DFT results

formula; space group; system; method; remark; calculated Eg [eV]; observed
monoclinic AgSeO3; P21/m; -; HISS; -; 3.31; -
orthorhombic VClBr3; Pmn21; at 2 GPa; r²SCAN+D3(BJ); -; 0.26; -
2H-MoTe2; -; -; HSE06; -; 1.20; band gap = 0.94 eV (room-temperature photoluminescence)
trigonal In6P2AsSb3; P3m1; -; r²SCAN0; -; 0.37; -
wurtzite BP; -; -; r²SCAN0; -; 2.49; BP (F-43m): band gap = 2.02 eV
Sc2AlIn3Se6; Cm; -; optB86b-vdW; doubtful: the gap is so narrow that the bands may be crossed or inverted; 0.13; -
rhombohedral Cs2MgC2O6; R-3m; -; HSE06; -; 4.81; -
InPS4; I-4; +0.5% uniaxial strain along [001]; DD-RSH-CAM; -; 4.00; unstrained InPS4 (I-4): band gap = 3.44 eV
tetragonal Sr2Se3; I41md; on the lattice of Ba2Se3; SOGGA; -; 0.44; -
monoclinic Zr2TaC2; C2/c; -; HSE06; -; 0.00; -
rhombohedral In3O2; R-3m; -; HSE06; -; 0.00; -
orthorhombic BeHgMgSe3; Imm2; -; r2SCAN; -; 1.46; -
orthorhombic Hf2CuAl; Amm2; -; rev-vdW-DF2; -; 0.00; -
tetragonal Al2AsSb; P-4m2; -0.5% uniaxial strain along [110]; DD-PBE0; -; 1.13; -
orthorhombic TiIn; Pmma; -; MN15-L; -; 0.00; -
tetragonal CdZnS2; P-4m2; -; PBE0; -; 3.12; -